AlGaP2 in No. 160 by DFT-PBEsol (remark: without LO-TO splitting) -> highest zone-center phonon frequency 448 cm-1
ZrSSe in P3m1 by rev-vdW-DF2 -> shear modulus (Hill average) 24.80 GPa, Young's modulus (Hill average) 60.76 GPa, elastic constant C11 124.1 GPa, elastic constant C12 26.40 GPa, elastic constant C13 10.18 GPa
MoS2Se2W in No. 156, (0001) biaxial strain, ε∥ = +1%, ε⊥ = 0 by GFN1-xTB (tight binding) -> theoretical smallest direct gap 1.165 eV; vs measured: MoS2Se2W (alloy, P63/mmc): optical gap 1.74 eV (nanostructure, UV-Vis absorbance)
N8Si5Zr in No. 82, +1.5% biaxial strain parallel to (001) by DFT-PBE (remark: doubtful) -> hole mass (harmonic mean over directions) 1.758 m_e